Task: estimate the PBE result for B2 PtMn (#221).
Answer: net magnetic moment μ 0.00 μB per atom

Measurements on unstrained HfPbO3 (perovskite, Pbam) find a band gap of 3.4 eV (optical measurement).
Task: estimate the PBE result for tetragonal HfPbO3 (#99) (-1.6% uniaxial strain along [001]).
Answer: calculated min. direct gap 2.559 eV

Experiment gives BaSi2 (orthorhombic, Pnma) a highest zone-centre phonon of 486 cm⁻¹ (film, Raman microscopy).
Q: What does PBEsol give for hexagonal BaSi2 (#191) (remark: without LO-TO splitting)?
A: The highest Γ-point phonon frequency is 438 1/cm.

Q: What does PBE give for Cu2FeGeS4 (I-42m) (-1.6% uniaxial strain along [001]) (remark: not the ground state)?
A: The net magnetic moment μ is 0.49 μB per atom.

Task: estimate the PBEsol result for C15 V2Ta (+1% uniaxial strain along [001]).
Answer: density of states N(E) averaged over approximately E_F ± 0.2 eV 1.483 states/eV per atom, E_strained − E_unstrained 0.556 meV per atom and σ_uniaxial (tensile > 0) 1.331 GPa

Q: What does LDA give for orthorhombic ReW2S6O3 (#65) (remark: doubtful: it includes the strain energy of another functional's geometry)?
A: The ΔH_f is -0.83 eV atom⁻¹.

Q: What does HSEsol give for rhombohedral Sn2SeTe (#166) (+6.75% shear strain between [1-100] and [0001])?
A: The calculated energy band gap is 0.00 eV.

Task: estimate the PET-OMat-S (machine-learned potential) result for hexagonal ZrHfN2 (#187) (+1.6% uniaxial strain along [1-100]).
Answer: mean atomic volume 12.0 A^3/atom

Task: estimate the HSE06@PBE result for monoclinic SnGe3Se2Te2 (#6) (-1.5% biaxial strain in the (001) plane, other dimensions held).
Answer: calculated min. direct gap 0.831 eV

Q: What does rVV10 give for Pb4SSeTe2 (R3m)?
A: The orientationally averaged effective hole mass (harmonic average) is 0.096 mₑ.

Task: estimate the PBEsol result for HfTa3N4 (R-3m).
Answer: density of states N(E) averaged over approximately E_F ± 0.2 eV 0.358 states/eV per atom

Q: What does PBEsol give for KCaZrBiO6 (F-43m) (on the lattice of KCaZrNbO6)?
A: The lowest zone-centre optic mode frequency (negative when imaginary) is -221.6 1/cm.

Task: estimate the MACE-MPA-0 (machine-learned potential) result for Bi2O2Se (I4/mmm) (at 3 GPa).
Answer: lowest zone-centre optic mode frequency (negative when imaginary) 55.15 1/cm

Q: What does LDA give for rhombohedral Ti2Hf2N3 (#160)?
A: The net magnetic moment μ is 0.00 μB per atom.

Q: What does PBE give for AlB2-type VB2 (P6/mmm)?
A: The density of states N(E) averaged over approximately E_F ± 0.2 eV is 0.412 states/eV per atom and the average band velocity magnitude at E_F is 4.815 10⁵ m/s.

Q: What does MACE-MPA-0 (machine-learned potential) give for tetragonal Ru2SrBaO6 (#123)?
A: The arithmetic mean of the Voigt and Reuss shear moduli is 58.91 GPa, the aggregate Young's modulus Y (VRH) is 157.9 GPa, the C11 is 225.9 GPa, the C12 is 135.0 GPa, the C13 is 131.8 GPa and the C33 is 232.3 GPa.

Q: What does GFN1-xTB (tight binding) give for rutile TiO2 (#136) (+3% biaxial strain in the (100) plane)?
A: The E_strained − E_unstrained is 13.49 meV per atom and the mean biaxial stress (tension positive) is 7.736 GPa.

Task: estimate the PW91 result for TiWAl (Fmm2) (-0.8% uniaxial strain along [010]).
Answer: density of states N(E) averaged over approximately E_F ± 0.2 eV 0.842 states/eV per atom, E_strained − E_unstrained 0.801 meV per atom and σ_uniaxial (tensile > 0) -1.812 GPa

Experimentally, unstrained TiN (NaCl type, Fm-3m) has a Young's modulus of 390 GPa. Experimentally, unstrained TiN (cubic, Fm-3m) has a shear modulus of 192 GPa.
Q: What does PBEsol give for TiN (Fm-3m) (on the lattice of ZrN)?
A: The density of states N(E) averaged over approximately E_F ± 0.2 eV is 0.578 states/eV per atom, the average band velocity magnitude at E_F is 5.535 10⁵ m/s, the arithmetic mean of the Voigt and Reuss shear moduli is 86.62 GPa, the aggregate Young's modulus Y (VRH) is 195.6 GPa, the C12 is 55.48 GPa and the C44 is 127.8 GPa.

Q: What does PBE give for Ba3NiAgHg9 (Pmm2)?
A: The cell parameter a is 7.442 Å, the b-axis length is 17.36 Å and the lattice parameter c is 6.191 Å.

Task: estimate the PBE result for 4H-Ag (#194) (+1.5% uniaxial strain along [1-100], other dimensions held).
Answer: density of states N(E) averaged over approximately E_F ± 0.2 eV 0.274 states/eV per atom and average band velocity magnitude at E_F 13.53 10⁵ m/s

Task: estimate the PBE+D3(BJ) result for hexagonal Al4B4N4As3P (#187) (+3% biaxial strain in the (0001) plane) (remark: without LO-TO splitting).
Answer: highest Γ-point phonon frequency 892 1/cm

Q: What does PBE give for tetragonal PbLi2NP (#123)?
A: The mean atomic volume is 15.6 A^3/atom.

Task: estimate the MACE-MPA-0 (machine-learned potential) result for orthorhombic Co2MoNbSi2 (#31).
Answer: mean atomic volume 12.9 A^3/atom

Q: What does r2SCAN give for CaF2-type NiSi2 (+2.4% biaxial strain in the (001) plane, other dimensions held)?
A: The density of states N(E) averaged over approximately E_F ± 0.2 eV is 0.295 states/eV per atom and the average band velocity magnitude at E_F is 7.548 10⁵ m/s.

Task: estimate the revTPSS result for SrCaSn2O6 (Fm-3m) (at 5 GPa).
Answer: orientationally averaged effective hole mass (harmonic average) 0.964 mₑ

Task: estimate the PBEsol result for trigonal Al4Ga2NAs5 (#156).
Answer: cell parameter a 3.893 Å, lattice parameter c 19.07 Å, mass density 4.220 g cm⁻³ and mean NN distance 2.316 Å

Task: estimate the PBEsol result for cubic TiPbO3 (#221) (remark: doubtful).
Answer: electron band mass 0.64 mₑ

Experimentally, unstrained AlIr (B2, Pm-3m) has a = 2.988 Å (Ir-rich, nominal 49 at.% Al, ingot alloy, XRD). Experimentally, unstrained AlIr (Pm-3m) has a density of 13.709 g/cm³ (X-ray).
Q: What does LDA give for B2 AlIr (#221) (-3% uniaxial strain along [111])?
A: The cell parameter a is 2.965 Å, the mass density is 13.98 g cm⁻³, the mean NN distance is 2.502 Å, the shortest Ir–neighbor distance in the first coordination shell is 2.502 Å, the maximum distance from Ir to its first-shell neighbors is 2.589 Å and the mean transverse strain ε_trans is 0.819 %.

Experiment gives CrCsCl3 (phase not stated) an ordered moment of 3.2 μB (for Cr, neutron diffraction).
Task: estimate the PBEsol result for hexagonal CrCsCl3 (#194).
Answer: density of states N(E) averaged over approximately E_F ± 0.2 eV 0.543 states/eV per atom, DOS spin polarization near E_F 99.69 % and largest local magnetic moment (spin contribution) 3.382 μ_B

Q: What does PBE give for cubic AlBi3N4 (#215)?
A: The density of states N(E) averaged over approximately E_F ± 0.2 eV is 0.365 states/eV per atom.

Task: estimate the RPBE+D3 result for cubic GaLaLi2 (#225).
Answer: lowest zone-centre optic mode frequency (negative when imaginary) 87.82 1/cm